DFT results

According to DFT-r2SCAN, HfWO5 [Pmn21, no. 31] (-1% biaxial strain in the (100) plane) has an electron effective mass of 0.75 m_0. According to DFT-r2SCAN, CoZn [P-6m2, no. 187] (+0.75% biaxial strain in the (0001) plane) has a magnetization M of 0.86 μ_B/atom. According to DFT-r2SCAN, Ca2CdGeO5 [Pmm2] has a ΔHf of -2.17 eV/atom. According to LAK, RuNiAl2 [P4/mmm, no. 123] has an average volume per atom of 12.9 Å³ per atom. According to DFT-PBEsol, LiMgAs [P4/nmm, no. 129] has a ρ of 3.416 g/cc, an average nearest-neighbor distance ⟨dNN⟩ of 2.611 Å, a unit cell dimension a of 3.926 Å, a lattice parameter c of 6.695 Å and an average distance from the As site to its 9 nearest neighbors of 2.714 Å. According to PET-OMat-S (machine-learned potential), Co2HfSi2 [I4/mmm, no. 139] (-1.2% biaxial strain in the (001) plane) has a strain energy of 4.019 meV/atom and an average in-plane normal stress (+ tensile, − compressive) of -4.050 GPa. According to PBE+D3(BJ), SnCdO2 [P4mm, no. 99] (at 3 GPa) has a unit cell dimension a of 3.931 Å, a lattice parameter c of 4.058 Å, a ρ of 6.968 g/cc, an average nearest-neighbor distance ⟨dNN⟩ of 2.206 Å, a shortest O–neighbor distance in the first coordination shell of 2.193 Å and a largest O–ligand distance in the first coordination shell of 2.244 Å. According to DFT-r2SCAN, cubic perovskite BaRuO3 [Pm-3m] has a magnetization M of 0.46 μ_B/atom. As measured, it has a saturation moment per atom of 0.16 μB (3C cubic perovskite). According to DFT-PBE, MnIr6Ni5 [P4/mmm, no. 123] has a DOS within ~0.4 eV of EF of 1.392 states/eV per atom, a spin polarization P close to the Fermi level of 0.70 % and a maximum site-projected spin moment of 1.188 Bohr magnetons. According to DFT-HSE06, InAlN2 [P-6m2, no. 187] has a calculated bandgap of 1.67 eV. Experiment gives Al0.5In0.5N (alloy, wurtzite, P63mc) an optical gap of 2.56 eV (film, sputtered on sapphire, degenerate n-type 10^20-10^21 cm-3, Burstein-Moss shifted). According to DFT-r2SCAN, zinc-blende GaAs [F-43m] (+1% uniaxial strain along [111]) has a calculated bandgap of 0.87 eV. In the lab, unstrained GaAs (F-43m) shows a band gap of 1.4 eV (300 K). According to PET-OMat-S+D3(BJ) (machine-learned potential), an ultrathin sheet of Ga4N3Cl3 (-2% uniaxial strain along a shortest lattice vector) has a strain energy of 4.254 meV/atom and a 2D uniaxial stress σ (positive in tension) of -2.586 N/m.